Calculated properties

formula & space group & case & theory & remark & result & expt. \\
\hline
Cr2IrSe5 & C2/c & - & r2SCAN+rVV10 & - & volume per atom 19 A^3/atom & - \\
GaTlSe$_2$ & Cc & - & r2SCAN+rVV10 & - & volume per atom 28 A^3/atom & volume 27.91 Å³/atom (diffraction) \\
CdSnSb2 & P21/c & (011) surface & r2SCAN+rVV10 & - & E$_{surf}$ 0.3 J m⁻² & - \\
Th$_2$Cu$_2$O$_7$ & Fd$\bar{3}$m & - & r2SCAN+U & - & volume per atom 13 A^3/atom & - \\
Mn$_4$ZnO$_5$ & I$\bar{4}$ & - & r2SCAN+U & - & G 28 GPa; Young's modulus of elasticity 79 GPa & - \\
Mn$_3$Mo$_2$W$_2$ & P6/mmm & - & PBEsol & - & B$_0$ 308 GPa & - \\
Sc$_2$MgO$_4$ & P$\bar{1}$ & - & r2SCAN+U & - & formation energy -3.6 eV atom⁻¹ & - \\
AuRb$_3$O & Pnma & - & r2SCAN & - & G 7 GPa; Young's modulus of elasticity 17 GPa & - \\
Ti$_7$Si$_3$ & P6$_3$mc & - & r2SCAN & the magnetic order is undecided & net magnetic moment μ 0.1 Bohr magnetons per atom & - \\
Ir3O5 & Pmn21 & - & r2SCAN & - & formation energy -0.7 eV atom⁻¹ & - \\
Ti$_2$Li$_2$K$_3$F$_{11}$ & C2/m & - & r2SCAN+U & - & formation energy -3.4 eV atom⁻¹ & - \\
InY$_3$BaSi$_2$ & Pmmn & - & r2SCAN & - & volume per atom 29 A^3/atom & - \\
VO$_5$As (010) & Cc & - & r2SCAN & - & ionization potential (IP) 8.4 eV & - \\
Fe$_{17}$K$_{13}$O$_{32}$ & I$\bar{4}$ & - & r2SCAN+U & - & calculated density 3.32 g cm⁻³; energy above the convex hull of competing phases 46 meV per atom & - \\
Cu$_5$C$_2$S & P$\bar{1}$ & - & r2SCAN & - & formation energy 0.0 eV atom⁻¹ & - \\
TaInTl$_2$S$_5$ & Cc & - & r2SCAN & - & calculated smallest direct gap 1.44 eV & - \\
Mg4InPSe4 & P3m1 & - & r2SCAN+rVV10 & - & calculated bandgap 1.3 eV & - \\
WCr$_3$O$_6$ & R3 & - & r2SCAN+U & - & calculated density 7.04 g cm⁻³ & - \\
BeLi$_2$O$_2$ & Ibam & - & G0W0@r2SCAN & - & calculated difference between the direct and fundamental G0W0 band gaps without excitonic effects 0.00 eV & - \\
Cu$_4$La$_4$O$_9$ & Pmm2 & - & r2SCAN+U & - & B$_0$ 107 GPa & - \\
Mo25Ge2Si8 & I41/amd & no spin & r2SCAN & - & formation energy -0.2 eV atom⁻¹ & - \\
GaFePd$_2$ & I4/mmm & - & r2SCAN & - & net magnetic moment μ 0.0 Bohr magnetons per atom & - \\
CuNi4O5 & C2/m & - & r2SCAN+U & - & calculated density 6.77 g cm⁻³; energy above the convex hull of competing phases 22 meV per atom & - \\
FeMnSi & Pnma & - & r2SCAN & - & volume per atom 12 A^3/atom & - \\